Simulation summary

Crystal, Symmetry, Case, experiment, Theory, Result
trigonal ordered GaTe0.5Se0.5, "P3m1, no. 156", "P3m1 site ordering, fraction of unlike pairs = 10%", -, PBE+D3(BJ), lattice constant a 3.937 Å; lattice constant c 16.13 Å; density 5.308 g/cm³; mean distance to the nearest neighbour 2.512 Å
tetragonal barium titanium tin oxide Ba2TiSnO6, "P4/mmm, no. 123", -1% (001) biaxial strain, -, DFT (PBEsol), lattice constant a 4.027 Å; lattice constant c 8.153 Å; density 6.748 g/cm³; mean distance to the nearest neighbour 2.159 Å; shortest distance from Sn to its first shell of neighbours 2.013 Å; longest distance from Sn to its first shell of neighbours 2.117 Å
In2NAs, P3m1, +1.5% biaxial strain in the (0001) plane, -, DFT (PBE), lattice constant a 3.996 Å; lattice constant c 19.60 Å; density 5.854 g/cm³; mean distance to the nearest neighbour 2.345 Å; shortest distance from In to its first shell of neighbours 2.167 Å; longest distance from In to its first shell of neighbours 2.646 Å
trigonal titanium sulfide TiS2, "P-3m1, no. 164", under uniaxial strain of +2.4% in the [1-100] direction, "unstrained TiS2 (hexagonal, P-3m1): a = 3.408, c = 5.7 Å, density 3.22 g/cm³", PBE+D3(BJ), lattice constant a 3.416 Å; lattice constant c 5.500 Å; density 3.394 g/cm³; mean distance to the nearest neighbour 2.410 Å; shortest distance from S to its first shell of neighbours 2.410 Å; longest distance from S to its first shell of neighbours 2.430 Å
trigonal platinum sulfide PtS2, "P-3m1, no. 164", -, "a = 3.543, c = 5.039 Å (Cd(OH)2 type, 293 K, X-ray powder diffraction), density 7.66 g/cm³ (298 K)", PBE+D3(BJ), lattice constant a 3.583 Å; lattice constant c 4.653 Å; density 8.319 g/cm³; mean distance to the nearest neighbour 2.396 Å; shortest distance from S to its first shell of neighbours 2.396 Å; longest distance from S to its first shell of neighbours 2.396 Å
trigonal Cs3BiSbBr9, "P3m1, no. 156", under uniaxial strain of +2.4% in the [1-100] direction, -, DFT (PBE), lattice constant a 8.321 Å; lattice constant c 9.955 Å; density 4.092 g/cm³; mean distance to the nearest neighbour 3.056 Å; shortest distance from Bi to its first shell of neighbours 2.780 Å; longest distance from Bi to its first shell of neighbours 3.007 Å
monoclinic indium gallium aluminum arsenide In3Ga2AlAs6, "C2, no. 5", -, -, DFT (PBEsol), lattice constant a 13.17 Å; lattice constant b 5.860 Å; lattice constant c 8.315 Å; density 5.249 g/cm³; mean distance to the nearest neighbour 2.510 Å; β of the conventional cell 108.7 °
rhombohedral ordered Sc0.6In0.2Al0.2N, "R3m, no. 160", under uniaxial strain of +2% in the [1-100] direction, -, DFT (PBE), lattice constant a 3.221 Å; lattice constant c 38.41 Å; density 5.072 g/cm³; mean distance to the nearest neighbour 2.212 Å; shortest distance from Sc to its first shell of neighbours 2.228 Å; longest distance from Sc to its first shell of neighbours 2.294 Å
MoPt2-type VPt2, "Immm, no. 71", +2.4% (100) biaxial strain, "VPt2 (Immm): a = 2.73, b = 3.8, c = 8.323 Å (diffraction, on the paper's own axes)", r2SCAN meta-GGA, lattice constant a 2.690 Å; lattice constant b 3.885 Å; lattice constant c 8.583 Å; density 16.33 g/cm³; mean distance to the nearest neighbour 2.690 Å; shortest distance from V to its first shell of neighbours 2.690 Å
orthorhombic ordered W0.5Mo0.5PI, "Pmc21, no. 26", P = 4 GPa, -, r²SCAN+D3(BJ), lattice constant a 3.379 Å; lattice constant b 12.06 Å; lattice constant c 6.098 Å; density 7.958 g/cm³; mean distance to the nearest neighbour 2.515 Å; shortest distance from W to its first shell of neighbours 2.414 Å
orthorhombic ordered Sc0.8In0.2N, "Immm, no. 71", -, -, DFT (PBE), lattice constant a 3.230 Å; lattice constant b 4.559 Å; lattice constant c 16.09 Å; density 5.113 g/cm³; mean distance to the nearest neighbour 2.246 Å; shortest distance from In to its first shell of neighbours 2.279 Å
monoclinic ordered Hf0.5Ti0.5O2, "Pc, no. 7", +0.5% (001) biaxial strain, unstrained Hf0.5Ti0.5O2 (Pbcn): density 7.21 g/cm³, DFT (PBE), lattice constant a 5.001 Å; lattice constant b 5.009 Å; lattice constant c 5.345 Å; density 7.255 g/cm³; mean distance to the nearest neighbour 1.928 Å; shortest distance from O to its first shell of neighbours 1.847 Å